r²SCAN predicts that half-Heusler ZrCoAs has a volume of 16 Å³/atom.

Experimentally, unstrained GaAs (F-43m) has a volume of 22.59 Å³/atom (diffraction). r²SCAN gives gallium arsenide (+2% biaxial strain in the (110) plane) a volume of 23 Å³/atom.

GGA-PBEsol predicts that HfTiTaPd (space group P4mm) has a volume of 17 Å³/atom.

vdW-DF-cx predicts that ordered Hf1.5Zr0.5Sn (space group P-4m2) has a volume of 22 Å³/atom.